Formula, Space group, Case, expt., Functional, Remark, Result
HfWSi, "P3m1, #156", -, -, PET-OMat-S (machine-learned potential), without LO-TO splitting, highest Γ-point phonon frequency 417 cm⁻¹
RuCo, "C2/m, #12", +2.25% axial strain in the [010] direction, -, DFT-PBEsol, -, average DOS within approximately ±0.2 eV of the Fermi level 1.301 states/eV per atom; mean Fermi velocity ⟨vF⟩ 3.012 10⁵ m/s; near-EF spin polarization 6.28 %; largest on-site spin moment 1.002 μB
CdZn3S2Se2, "P3m1, #156", -, -, PBE+D3, -, effective mass of electrons 0.12 m₀
LiCaP, "P-62m, #189", (0001) in-plane biaxial strain of +1%, -, AM05, -, effective mass of electrons 0.35 m₀
SrAlGeH, "P3m1, #156", -, -, DFT-r2SCAN, -, cell volume per atom 19.5 Å³ per atom
Ga7N2P5, "R3m, #160", (0001) in-plane biaxial strain of +1.5%, -, DFT-PBEsol, -, energy difference ΔE with respect to the unstrained lattice 4.839 meV atom⁻¹; average in-plane stress (tensile positive) 2.926 GPa
HfZnO3, R32, -, -, DFT-HSE06, -, computed band-gap energy 5.18 eV
cadmium metastannate, "Cm, #8", (100) in-plane biaxial strain of +1%, -, DFT-PBE, -, maximum first-shell Cd–neighbour separation r_max 2.340 Å; strain perpendicular to the (100) plane -0.775 %
Ga2AlSb3, Imm2, at 1.5 GPa, -, DFT-PBE, without LO-TO splitting, highest Γ-point phonon frequency 314 cm⁻¹
Ba2OsH6, Fm-3m, -, -, DFT-PBE, -, cell volume per atom 14.8 Å³ per atom
hexagonal tungsten disulfide, -, (0001) in-plane biaxial strain of +1.5%, -, r2SCAN+rVV10, -, softest optical mode frequency at q = 0 (negative if unstable) 24.50 cm⁻¹
Co3NiSi8, "C2/m, #12", -, -, DFT-r2SCAN, -, average DOS within approximately ±0.4 eV of the Fermi level 0.262 states/eV per atom
GaB2N2P, "P3m1, #156", -, -, PET-OMAD-S (machine-learned potential), without LO-TO splitting, highest Γ-point phonon frequency 956 cm⁻¹
quartz-type germanium dioxide, -, (0001) in-plane biaxial strain of -1.2%, -, DFT-PBE, -, energy difference ΔE with respect to the unstrained lattice 1.233 meV atom⁻¹; average in-plane stress (tensile positive) -0.848 GPa
GdErV2O8, "I-4m2, #119", -, -, DFT-PBE, -, lattice parameter along the a axis 7.227 Å; unit cell dimension c 6.330 Å; mass per unit volume 5.568 g cm⁻³; nearest-neighbor distance averaged over all atoms 1.823 Å; minimum first-shell coordination distance d_min of O 1.718 Å; maximum first-shell O–neighbour separation r_max 1.722 Å
cubic barium titanate, "Pm-3m, #221", sheared by +3.6% between the [110] and [001] axes, "unstrained BaTiO3 (phase not stated): electron mass 10 m_e (smallest effective mass, slightly oxygen-deficient)", DFT-PBE, -, effective mass of electrons 0.60 m₀
PbZrO2Se, "P4/mmm, #123", -, -, DFT-PBE, -, computed smallest valence-to-conduction band gap at the same k-point 1.106 eV
cesium hexafluoroniobate, "R-3, #148", -, -, DFT-PBE, -, softest optical mode frequency at q = 0 (negative if unstable) 28.54 cm⁻¹
LaThW2B8, "Amm2, #38", (001) in-plane biaxial strain of +0.75%, -, DFT (LDA), -, average DOS within approximately ±0.4 eV of the Fermi level 0.255 states/eV per atom
beta-copper(I) tetraiodomercurate(II), -, (100) in-plane biaxial strain of -1.2%, "Cu2HgI4 (I-42m): band gap 1.96 eV (film, optical measurement)", DFT (LDA), -, computed band-gap energy 0.71 eV
rock-salt LaAs, Fm-3m, -2.4% biaxial strain in the (001) plane, -, CHGNet 0.3.0 (machine-learned potential), -, energy difference ΔE with respect to the unstrained lattice 8.871 meV atom⁻¹; average in-plane stress (tensile positive) -2.276 GPa
Li4Fe3CoO8, "R-3m, #166", -1% axial strain in the [0001] direction, -, DFT-PBE, -, net magnetization 0.84 μB/atom
BeZnS2, "I-42d, #122", -, -, PBE0@PBE, -, computed band-gap energy 4.88 eV
HfSnSi2O8, "I-4m2, #119", -, -, DFT-PBE, -, mass per unit volume 6.046 g cm⁻³; nearest-neighbor distance averaged over all atoms 1.724 Å; lattice parameter along the a axis 6.608 Å; unit cell dimension c 6.055 Å; average Sn-site bond length (8 nearest neighbors) 2.214 Å